Computed values

AgCuIn₂Bi₂ in F222, neutral Ag vacancy (V_Ag), 36-atom cell by r²SCAN => mean outward shift of the defect site's first shell of neighbours -0.118 Å, largest shift of a host atom 0.248 Å
V₃Fe in Pm3̄n, Mn-on-Fe substitution (Mn_Fe), 1 in 8 by r²SCAN => lattice constant a 4.617 Å, mean distance from the doped site to its 12 nearest neighbours 2.583 Å, change in volume per atom 0.173 %
MnIrCoAl in F4̄3m by GGA-PBEsol => elastic Debye temperature 444.2 K
Sr₄Zn₂SbP₃ in Cm by HSE => energy of formation -0.98 eV/atom
sphalerite zinc telluride, Si-on-Zn substitution (Si_Zn), 1 in 16 by GGA-PBEsol => substitution energy 2.46 eV
Pt7Sn in Fm-3m, neutral Pt vacancy (next to 12 Pt), 32-atom cell by r²SCAN => mean outward shift of the defect site's first shell of neighbours -0.059 Å, largest shift of a host atom 0.059 Å
Zr₄IrPt₇Ag₄ in C2, far pair by HSE (remark: doubtful: it includes the strain energy of another functional's geometry) => interaction energy of the pair (negative for attraction) 0.048 eV
BaRhCu₂ in R3m, Sr-on-Ba substitution (Sr_Ba), 1 in 8 by vdW-DF-cx (remark: doubtful: it includes the strain energy of another functional's geometry) => substitution energy -0.06 eV
Ba₇BiSb₂O₂ in I4/mmm, neutral Sb vacancy (V_Sb), 24-atom cell by HSE (remark: doubtful) => density of states within about 0.4 eV of the Fermi level 0.494 states/eV per atom
L12 TiRh₃, Pb-on-Ti substitution (Pb_Ti), 1 in 8 by optPBE-vdW => density of states within about 0.4 eV of the Fermi level 0.915 states/eV per atom
PtSSe, Br-on-Se substitution (Br_Se) in a sheet, 1 in 12 by r²SCAN+SOC (remark: doubtful: a missing or small moment may come from starting with too little spin, or none) => computed gap between filled and empty levels 0.000 eV
AgCuPS₄ in I4̄, neutral Ag vacancy (V_Ag), 35-atom cell by GGA-PBEsol => density of states within about 0.4 eV of the Fermi level 0.615 states/eV per atom
LiTiTe₂ (112̄0) in P3̄m1, 9.7 Å film by r²SCAN => density of states within about 0.2 eV of the Fermi level 0.279 states/eV per atom, spin polarisation near the Fermi level 89.14 %, largest spin moment on one atom 1.124 μB
CoNi₅ (101) in P4/mmm, 7.1 Å film by HSE (remark: doubtful: the cells may be in different spin or electronic states, so their differences needn't come from the stated change) => net moment 1.07 μB/atom
MnTa₂S₆ in C2/m, two-dimensional structure, 2 layers by SOGGA => density of states within about 0.2 eV of the Fermi level 0.308 states/eV per atom, spin polarisation near the Fermi level -62.09 %, largest spin moment on one atom 1.567 μB
Al₄Zr₂C₅ in R3̄m by r²SCAN => density of states within about 0.4 eV of the Fermi level 0.150 states/eV per atom
indium antimonide (InSb), (110)-oriented slab, about 8 Å thick by SCAN+rVV10 => computed band gap 0.00 eV
Ti₅AlPb₂ in I4/mcm by WC => density of states within about 0.4 eV of the Fermi level 1.161 states/eV per atom
KIrS2 in R-3m, (11-20) surface, 7.4 Å film by mBEEF => ionization energy 3.83 eV
IrB in Pnma by r²SCAN => density of states within about 0.2 eV of the Fermi level 0.105 states/eV per atom
HfZrPtTe₆ in P3m1, neutral Te vacancy (V_Te) (site 2 of 6), 36-atom cell by HSE06+D3(BJ) (remark: doubtful: the average over energy may be far from the value at the Fermi level itself, and can even change the other way) => density of states within about 0.4 eV of the Fermi level 0.204 states/eV per atom
Pt2Al in Pnma by r²SCAN => energy of formation -0.91 eV/atom; vs lab value: Pt2Al (Pmma): formation enthalpy -264 kJ/mol (quoted from the de Boer 1988 and Pretorius 1991 compilations)
SrZnAsF (100) in P4/nmm, 8.1 Å film by HSE => ionization energy 3.95 eV
LaO₂ (010) in C2/m, 4.1 Å film by r²SCAN => surface energy 0.96 J/m2
KMgCuSe₂ in P2/c by PET-OMat-S (machine-learned potential) => shear modulus (Hill average) 8.26 GPa, Young's modulus (Hill average) 21.70 GPa, Poisson's ratio (Hill average) 0.314, longitudinal speed of sound in a polycrystal 2.954 km/s, transverse speed of sound in a polycrystal 1.538 km/s, elastic Debye temperature 170.6 K
Cd4HgO5 in I4/m by SevenNet-0 (machine-learned potential) => volume 14.0 Å³/atom
TaWS2Se2 in R3m, neutral S vacancy (next to 3 W), 24-atom cell, from the pure elements by BEEF-vdW (remark: doubtful: it includes the strain energy of another functional's geometry) => defect formation energy 3.45 eV
In3PSb2 in P-3m1, (11-20) surface, 6.0 Å film by HISS => computed band gap 0.00 eV
NiPtLi₁₂ in P2/m by r²SCAN => computed band gap 0.00 eV
ordered Cd₀.₇₅Hg₀.₂₅Te in I4̄2m, Se-on-Te substitution (Se_Te), 1 in 16 by GGA-PBEsol => substitution energy -0.24 eV
CuAgSb₂ in Pm by HSE => computed band gap 0.00 eV
CsZn4P2As in P4/mmm, neutral P vacancy, 32-atom cell by r²SCAN => largest spin moment on one atom 0.070 μB